DFT results

Ti3Ir2NiAl3 [P-62m, No. 189] was studied in MACE-MPA-0 (machine-learned potential), where its average volume per atom equals 14.8 Å³ per atom. Within PET-OMat-S (machine-learned potential), Mg2CdZnS4 [P3m1, No. 156] is found to have an average volume per atom of 23.1 Å³ per atom. RbY2TlSe4 [P-6m2, No. 187] was studied in vdW-DF-C09, where its calculated minimum vertical band gap equals 2.564 eV. Within DFT-HSE06, ReNi5 [Cmmm] is found to have a near-Fermi-level density of states (DOS, window half-width ≈ 0.2 eV) of 0.490 states/eV per atom. Ag2ZnSnS2Se2 [Fmm2] was studied in DFT-PBEsol, where its B0 equals 61 GPa. Rb2Sr2AsSb [P4mm, No. 99] was studied in DFT-PBEsol, where its conduction-band effective mass equals 0.21 m_e. Y2S2Te [Immm] was studied in PET-OMat-S (machine-learned potential), where its highest zone-center phonon frequency of the computed cell equals 305.5 1/cm. Within DFT-HSE06, post-perovskite MgGeO3 [Cmcm, No. 63] is found to have a calculated Eg of 4.80 eV. When MgGeO3 (Pbca) is measured, the optical gap is 5.68 eV (polycrystal, 295 K, diffuse reflectance). La4SnSe3 [I4/mmm, No. 139] (+0.8% uniaxial strain along [100]) was studied in HISS, where its calculated Eg equals 0.00 eV. Within MACE-MPA-0 (machine-learned potential), Al4N2PAs [R3m, No. 160] is found to have a lowest ω_opt(Γ) (< 0 if imaginary) of 84.56 1/cm. Within DFT (LDA), La2MgZnN [P4/mmm] is found to have a near-Fermi-level density of states (DOS, window half-width ≈ 0.2 eV) of 0.705 states/eV per atom. Ti3NbC2N2 [Pmm2, No. 25] was studied in DFT-HSE06, where its near-Fermi-level density of states (DOS, window half-width ≈ 0.2 eV) equals 0.177 states/eV per atom, its spin polarisation near the Fermi level equals -18.63 % and its largest on-site spin moment equals 0.597 μ_B.